DFT results

Crystal, Space group, System, Method, Cell volume per atom [Å^3/atom], expt.
MoWZr2N4, Cm, (001) plane strained biaxially by +0.5%, r2SCAN meta-GGA, 11.2, -
VTa3Se10, Amm2, at 1 GPa, r2SCAN meta-GGA, 31.1, -
CrCuKN2, P-4m2, -, PET-OMat-S (machine-learned potential), 15.4, -
NbTa2C3, Pmc21, -, MACE-MPA-0 (machine-learned potential), 12.3, -
Zr3BaO6, R32, at 15 GPa, PET-MAD-S 1.6+D3(BJ) (machine-learned potential), 12.5, -
SnTiBa2O6, P4/mmm, uniaxially strained by -1.2% along [001], DFT (PBE), 13.7, -
cubic perovskite caesium cadmium fluoride, -, -, DFT (PBE), 19.2, -
NiCo2Si6, P-3m1, -, r2SCAN meta-GGA, 12.6, -
InTlTe3, R3m, -, DFT-LDA, 29.8, -
AgLaO3, Pm-3m, at 5 GPa, DFT (PBEsol), 12.8, -
Hf3ZrO8, Pmm2, -, MACE-MPA-0 (machine-learned potential), 21.3, -
H2NiO2, P-3m1, -, rev-vdW-DF2, 7.6, "volume = 7.80 Å³/atom (293 K, diffraction)"
Sr3LaSi8, R32, -, DFT (PBE), 23.3, -
SiGe, R-3m, -, PET-OMat-S (machine-learned potential), 22.0, -
GaAlN2, Pm, -, DFT-LDA, 10.7, -
rorisite (CaFCl), -, -, r2SCAN meta-GGA, 17.2, volume = 17.23 Å³/atom (diffraction)
Zn2Cd2MgTe5, Imm2, (001) plane strained biaxially by +2%, PET-OMAD-S (machine-learned potential), 31.9, -
cubic NbSrO3, -, (110) plane strained biaxially by -0.75%, PET-OMat-S (machine-learned potential), 13.6, unstrained NbSrO3 (Pnma): volume = 13.07 Å³/atom (diffraction)
Zn2SeTe, R3m, uniaxially strained by +2% along [0001], r2SCAN meta-GGA, 25.9, -
Mg14CdSb, P-6m2, -, DFT (PBE), 22.7, -
CuLi3, Pm-3m, -, r2SCAN meta-GGA, 15.0, -
ZrSc2BaO6, R32, -, MACE-MPA-0 (machine-learned potential), 13.6, -
In2Ga2N3As, P3m1, at 3 GPa, PBE+D3(BJ), 15.6, -
bcc Fe, Im-3m, -, AM05, 10.8, volume = 11.78 Å³/atom (diffraction)